Computed values

Compound	Space group	System	Functional	Remark	Top optical phonon [cm-1]	measured
CdTe	-	-	AM05	without LO-TO splitting	142	highest zone-centre phonon = 141 cm⁻¹ (Raman scattering)
Ti₃ZrO₈	#65	under +4.5% shear between [100] and [010]	r2SCAN+D3(BJ)-ATM	without LO-TO splitting	807	-
lonsdaleite Ge	-	-	Tersoff (force field)	without LO-TO splitting	330	highest zone-centre phonon = 299 cm⁻¹ (4-layer polytype, powder, Raman)
BiNbLi₂O₆	#146	-	SevenNet-0 (machine-learned potential)	without LO-TO splitting	681	-
NbTiHf₂N₄	#31	-	PET-OMAD-S (machine-learned potential)	without LO-TO splitting	663	-
cubic TiBaO₃	-	(001)-plane biaxial strain: -1%	rigid-ion Morse (force field)	without LO-TO splitting	655	unstrained TiBaO3 (P4mm): highest zone-centre phonon = 519 cm⁻¹ (polycrystal, Raman)
SnMo3Te8	Pmm2	-	rVV10	without LO-TO splitting	260	-
Mo₄ZrHfN₆	#156	-	PET-OMat-S (machine-learned potential)	without LO-TO splitting	776	-
Pt₂Co₃W₅	#123	-	MACE-MPA-0 (machine-learned potential)	without LO-TO splitting	207	-
PtPdI₄	#7	-	PBEsol	without LO-TO splitting	220	-
TaSbO5	I4mm	-	SevenNet-l3i5 (machine-learned potential)	without LO-TO splitting	982	-
ThCu2H2	P6/mmm	-	PBEsol	without LO-TO splitting	968	-
PtSe₂	-	sheet	GFN1-xTB (tight binding)	without LO-TO splitting	218	-
AgTi₂	#139	+3% uniaxial deformation along [110]	LDA	without LO-TO splitting	304	-
B20 FeSi	-	(001)-plane biaxial strain: +1.6%	SevenNet-l3i5 (machine-learned potential)	without LO-TO splitting	383	unstrained FeSi (cubic B20, P213): highest zone-centre phonon = 436 cm⁻¹ (Raman scattering)
AlAg	#187	(0001)-plane biaxial strain: +2.4%	PBEsol	without LO-TO splitting	258	-
Nb₂ZrHfO₈	#6	-	MACE-MPA-0 (machine-learned potential)	without LO-TO splitting	573	-
AlB2	P6/mmm	+2.25% biaxial strain in the (10-10) plane, other dimensions held	PET-OMAD-S (machine-learned potential)	without LO-TO splitting	937	unstrained AlB2 (hexagonal AlB2-type, P6/mmm): highest zone-centre phonon = 980 cm⁻¹ (Raman scattering)
fluorite-type CuAl₂	-	(001)-plane biaxial strain: -1%	PET-OMAD-S (machine-learned potential)	without LO-TO splitting	297	-
InI	-	sheet, uniaxial strain of +1% in the sheet plane, transverse to the shortest primitive vector, no Poisson relaxation	PET-OMAD-S (machine-learned potential)	without LO-TO splitting	102	-
Ta2V2TiC5	I4/mmm	-	SevenNet-l3i5 (machine-learned potential)	without LO-TO splitting	729	-
Cd2SSe	R3m	-1% biaxial strain in the (0001) plane	PBEsol	without LO-TO splitting	267	-
Ga₂SeS	#187	-	PBE+D3(BJ)	without LO-TO splitting	342	GaSe0.5S0.5 (alloy, layered hexagonal, P63/mmc): highest zone-centre phonon = 340 cm⁻¹ (Raman spectroscopy)
Pb₂SeTe	#156	-	PBE	without LO-TO splitting	114	-